DFT results

Formula	Symmetry	System	expt.	Method	Remark	Result
rhombohedral BiRh2SbZr2	#160	-	-	GLLB-SC	-	calculated electronic band gap 1.3 eV
stishovite (silica)	#136	-	optical gap 8.75 eV (single crystal, 290 K, optical absorption threshold)	GW (G₀W₀@LDA)	-	calculated lowest direct band-gap energy E_dir 8.063 eV
tetragonal Cd2Pb2SSe2Te	#123	-	-	DFT-PBEsol	-	D(E) averaged from about 0.2 eV below to about 0.2 eV above EF 0.185 states/eV per atom
cubic calcium selenide (CaSe)	#225	constrained to the CaS lattice	unstrained CaSe (NaCl type, Fm-3m): band gap 3.85 eV (single crystal, 2 K, indirect, X conduction band to Gamma valence band)	GW (G₀W₀@PBE)	-	calculated electronic band gap 3.3 eV
orthorhombic Cd2MgO4Sn	#38	+2% uniaxial strain parallel to [010]	-	PBE+D3(BJ)	-	me* 0.38 m_0
LuTaO4	R-3m	-	-	DFT (r2SCAN)	without LO-TO splitting	highest phonon wavenumber at q = 0 (without LO–TO splitting) 720 cm⁻¹
SrC2N2S2	C2/c	-0.8% uniaxial strain along [010]	unstrained SrC2N2S2 (C2/c): volume 19.12 Å³/atom (diffraction)	PET-OMat-S (machine-learned potential)	-	volume per atom 20 Å3/atom
Cd4SSe2Te	P3m1	+0.75% biaxial strain in the (0001) plane	-	PET-OMat-S (machine-learned potential)	-	strain energy 0.834 meV atom⁻¹; avg. in-plane stress (+ = tension) 0.557 GPa
Hf2TiC2N	I4mm	-	-	DFT-PBE	-	D(E) averaged from about 0.2 eV below to about 0.2 eV above EF 0.233 states/eV per atom; polarization-averaged intraband plasma energy 5.205 eV; ħω_p,ab 5.321 eV; free-carrier plasma energy in the c direction 4.965 eV; directionally averaged resistivity–mean free path product 13.45 10⁻¹⁶ Ω m²; in-plane ρλ product 13.17 10⁻¹⁶ Ω m²
monoclinic GaIn3P4	#8	-	-	DFT (r2SCAN)	-	minimum first-shell coordination distance d_min of In 2.511 Å; longest In bond length in the first coordination shell 2.578 Å
hexagonal Ag2P	#191	-	-	PBE+D3(BJ)	-	volume per atom 17 Å3/atom
monoclinic As6GaIn5	#6	+0.75% (010) biaxial strain	-	DFT-PBE	-	strain energy 0.794 meV atom⁻¹; avg. in-plane stress (+ = tension) 0.761 GPa
cubic spinel zinc indate	-	-	-	DFT-PBE	-	lattice parameter a 9.054 Å; volumetric mass density 6.426 g/cm³; average nearest-neighbor distance 2.100 Å; minimum first-shell coordination distance d_min of Zn 2.057 Å; longest Zn bond length in the first coordination shell 2.057 Å
monoclinic CoCuHf4	#12	-	-	DFT-PBE	-	ΔEf -0.2 eV per atom
orthorhombic yttrium orthoaluminate (YAlO3)	#74	-	YAlO3 (perovskite, Pnma): formation enthalpy -1813.4 kJ/mol (298 K)	LAK	doubtful: it includes the strain energy of another functional's geometry	ΔEf -3.6 eV per atom
trigonal CNNb2	#156	-	-	DFT-PBEsol	-	D(E) averaged from about 0.2 eV below to about 0.2 eV above EF 0.698 states/eV per atom; Fermi-surface average of vF 3.328 10⁵ m/s
hexagonal BiNaO2	#194	-	-	DFT-PBEsol	doubtful: it includes the strain energy of another functional's geometry	relative energy E_rel (reference: P4mm structure) 103.8 meV atom⁻¹
trigonal AlNO4	#154	-	-	DFT-PBE	-	me* 0.56 m_0
orthorhombic La2NbO7Sc	#40	-	-	MACE-MPA-0 (machine-learned potential)	-	frequency of the lowest Γ-point optical mode (negative values denote imaginary frequencies) 48.74 cm⁻¹
orthorhombic tantala (Ta2O5)	#55	-	Ta2O5 (β, orthorhombic): density 8.18 g/cm³	DFT (r2SCAN)	-	volumetric mass density 6.059 g/cm³; average nearest-neighbor distance 1.863 Å; lattice parameter a 5.645 Å; lattice constant b 12.02 Å; c lattice constant 3.570 Å; shortest Ta nearest-neighbor distance 1.818 Å
cubic AlMn2Nb	#225	-	-	DFT (r2SCAN)	-	total magnetic moment per atom 0.9 μB per atom
monoclinic LaNb2O8Y	#5	-	-	HSE06@PBE	-	calculated electronic band gap 5.5 eV
α-PbO2-type SnO2	Pbcn	-	SnO2 (Pbcn): band gap 3.74 eV (film, optical transmission)	PBEsol0	-	calculated electronic band gap 3.3 eV
Li2PNbS6	R3	-1% uniaxial strain along [1-100]	-	PBE+D3(BJ)	-	lattice parameter a 6.099 Å; c lattice constant 17.92 Å; volumetric mass density 2.830 g/cm³; average nearest-neighbor distance 2.171 Å; minimum first-shell coordination distance d_min of Li 2.389 Å; longest Li bond length in the first coordination shell 2.430 Å
lead(II) oxide (PbO)	-	2D form	-	DFT-PBEsol	-	E_vac − E_CBM 2.0 eV
rhombohedral Si7Sn3	#160	-1.6% (0001) biaxial strain	-	DFT-PBEsol	-	volume per atom 23 Å3/atom
cubic perovskite BRh3Y	-	+3% (110) biaxial strain	-	SevenNet-l3i5 (machine-learned potential)	-	strain energy 17.90 meV atom⁻¹; avg. in-plane stress (+ = tension) 6.439 GPa
CoB	Pnma	+2.4% uniaxial strain along [010], other dimensions held	-	rSCAN	doubtful	D(E) averaged from about 0.2 eV below to about 0.2 eV above EF 0.188 states/eV per atom
triclinic HfIn8O16Si	#2	pressurized to 6 GPa	-	DFT-PBE	-	me* 0.23 m_0
tetragonal Al3As2N	#119	-	-	DFT-PBE	-	Voigt–Reuss–Hill shear modulus 47.89 GPa; polycrystalline Young's modulus (Hill) 121.9 GPa; second-order elastic constant C11 169.8 GPa; second-order elastic constant C12 49.23 GPa; second-order elastic constant C13 66.53 GPa
tetragonal tantalum disilicide (TaSi2)	#139	-	-	optB88-vdW	without LO-TO splitting	highest phonon wavenumber at q = 0 (without LO–TO splitting) 333 cm⁻¹
trigonal MoS7SeTi3	#156	uniaxially strained by +3.6% along [11-20], zero transverse strain	-	PBE+D3(BJ)	-	strain energy 10.68 meV atom⁻¹; applied uniaxial stress (σ > 0 for tension) 5.277 GPa